Simulation summary

r²SCAN+rVV10 run on K3SnTe3 [C2/m] finished: volume = 39.7 Å3/atom; vs experiment: K3SnTe3 (P21/c): volume 40.08 Å³/atom (diffraction)
r2SCAN meta-GGA run on Ca2ZnAl3 [R-3m] finished: volume = 20.7 Å3/atom